In2GaAl3Sb6 (space group Pmm2) by DFT-r2SCAN → calculated largest energy gap near the Fermi level 0.845 eV, calculated E_LUMO − E_HOMO 0.845 eV
Sr₃Sc₂Cu₂O₅Se₂ (space group #139) by DFT-PBEsol → calculated largest energy gap near the Fermi level 1.563 eV, calculated E_LUMO − E_HOMO 1.563 eV [experiment: band gap = 2.9 eV]
Bi₂WO₆ (space group #136), neutral interstitial H (Hᵢ), 36-atom host supercell by DFT-HSE06 → calculated largest energy gap near the Fermi level 2.450 eV, calculated E_LUMO − E_HOMO 2.450 eV, total magnetic moment per cell 1 Bohr magnetons, largest single-site spin moment (m_max) 0.767 Bohr magnetons
MnAt₂ (space group #12) by r2SCAN+rVV10 → calculated largest energy gap near the Fermi level 1.987 eV, calculated E_LUMO − E_HOMO 1.987 eV
MgCd₂ZnSe₄ (space group #111) by DSH → calculated largest energy gap near the Fermi level 2.669 eV, calculated E_LUMO − E_HOMO 2.669 eV
ilmenite-type MgTiO₃, Pb-on-Ti substitution (Pb_Ti), 1 of 8 replaced by LC-ωPBE → calculated largest energy gap near the Fermi level 10.03 eV, calculated E_LUMO − E_HOMO 10.03 eV [experiment: undoped MgTiO3 (R-3): band gap = 3.7 eV (298 K)]
post-perovskite MgGeO₃ (space group #63) by B1WC → calculated largest energy gap near the Fermi level 4.478 eV, calculated E_LUMO − E_HOMO 4.478 eV [experiment: MgGeO3 (Pbca): optical gap = 5.68 eV (polycrystal, 295 K, diffuse reflectance)]
chalcopyrite CuGaSe₂ (space group #122), Nb-on-Ga substitution (Nb_Ga), 1 of 10 replaced by CAM-B3LYP → calculated largest energy gap near the Fermi level 3.788 eV, calculated E_LUMO − E_HOMO 3.788 eV, total magnetic moment per cell 2 Bohr magnetons, largest single-site spin moment (m_max) 1.456 Bohr magnetons [experiment: undoped CuGaSe2 (chalcopyrite, I-42d): band gap = 1.7 eV]
1T-TiS₂, Lu-on-Ti substitution (Lu_Ti), 1 of 9 replaced by r2SCAN+D3(BJ) → calculated largest energy gap near the Fermi level 0.269 eV, calculated E_LUMO − E_HOMO 0.000 eV [experiment: undoped TiS2 (C6, P-3m1): optical gap = 0.7 eV (298 K, Ti1+xS2, x near 0)]
Co₃Si₇ (space group #229) by DFT-HSE06 → calculated largest energy gap near the Fermi level 0.478 eV, calculated E_LUMO − E_HOMO 0.478 eV
Mg₂Cd₃S₄Se (space group #160), Mn-on-Cd substitution (Mn_Cd) (site 3 of 3), x_Mn = 16.7% by DFT-HSE06 → calculated largest energy gap near the Fermi level 2.155 eV, calculated E_LUMO − E_HOMO 2.155 eV, total magnetic moment per cell 5 Bohr magnetons, largest single-site spin moment (m_max) 4.528 Bohr magnetons
zircon-type ScVO₄ (space group #141), Ir-on-Sc substitution (Ir_Sc), 1 of 6 replaced by RS-DDH → calculated largest energy gap near the Fermi level 2.958 eV, calculated E_LUMO − E_HOMO 2.958 eV [experiment: undoped ScVO4 (I41/amd): optical gap = 3.49 eV (77 K, lowest band of the luminescence excitation spectrum)]
CaF₂ (space group #225) by DFT-HSE06 → calculated largest energy gap near the Fermi level 9.444 eV, calculated E_LUMO − E_HOMO 9.444 eV [experiment: band gap = 12.2 eV (fluorite, low temperature)]
Ga₃AlPAs₃ (space group #7) by DFT-HSE06 → calculated largest energy gap near the Fermi level 0.394 eV, calculated E_LUMO − E_HOMO 0.394 eV
chalcopyrite AgGaSe2 (space group I-42d), Ge substituting for Se, 25% Ge by DSH → calculated largest energy gap near the Fermi level 1.006 eV, calculated E_LUMO − E_HOMO 1.006 eV [experiment: undoped AgGaSe2 (I-42d): band gap = 1.7 eV (optical absorption edge)]
Hg₂ZnTe₃ (space group #119), P-on-Te substitution (P_Te) (next to 4 Hg), 1 of 15 replaced by DFT-HSE06 → calculated largest energy gap near the Fermi level 0.565 eV, calculated E_LUMO − E_HOMO 0.000 eV
ZnGeO3 (space group Pnma), P substituting for Zn, 25% P by DFT (LDA) (remark: doubtful: the cells may differ in a second way, such as a distortion that only some of them made, so their differences needn't come from the stated change) → calculated largest energy gap near the Fermi level 0.784 eV, calculated E_LUMO − E_HOMO 0.000 eV
In₂Ga₂P₃As (space group #38) by DFT-PBEsol → calculated largest energy gap near the Fermi level 0.563 eV, calculated E_LUMO − E_HOMO 0.563 eV
Sn₂S₃Se (space group #5) by mBJ → calculated largest energy gap near the Fermi level 2.558 eV, calculated E_LUMO − E_HOMO 2.558 eV
Ga₃AlP₂As₂ (space group #42), Sn-on-P substitution (Sn_P), 1 of 8 replaced by DFT-PBEsol → calculated largest energy gap near the Fermi level 0.494 eV, calculated E_LUMO − E_HOMO 0.000 eV
Ga₆P₄AsSb (space group #6) by DFT-HSE06 → calculated largest energy gap near the Fermi level 1.105 eV, calculated E_LUMO − E_HOMO 1.105 eV
SrAlVO₅ (space group #15), neutral Sr vacancy (Vac_Sr), 32-atom host supercell by r2SCANh → calculated largest energy gap near the Fermi level 1.866 eV, calculated E_LUMO − E_HOMO 0.000 eV, total magnetic moment per cell 2 Bohr magnetons, largest single-site spin moment (m_max) 0.776 Bohr magnetons
CsLiHgSe₂ (space group #67), Ga-on-Hg substitution (Ga_Hg), 1 of 6 replaced by DFT-HSE06 → calculated largest energy gap near the Fermi level 1.785 eV, calculated E_LUMO − E_HOMO 0.000 eV
SrSnP₂O₈ (space group #147), neutral interstitial Cu (Cuᵢ), 36-atom host supercell by r2SCAN+D3(BJ)-ATM → calculated largest energy gap near the Fermi level 1.892 eV, calculated E_LUMO − E_HOMO 0.000 eV [experiment: undoped SrSnP2O8 (phase not stated): optical gap = 3.76 eV (UV absorption edge, UV-Vis absorption)]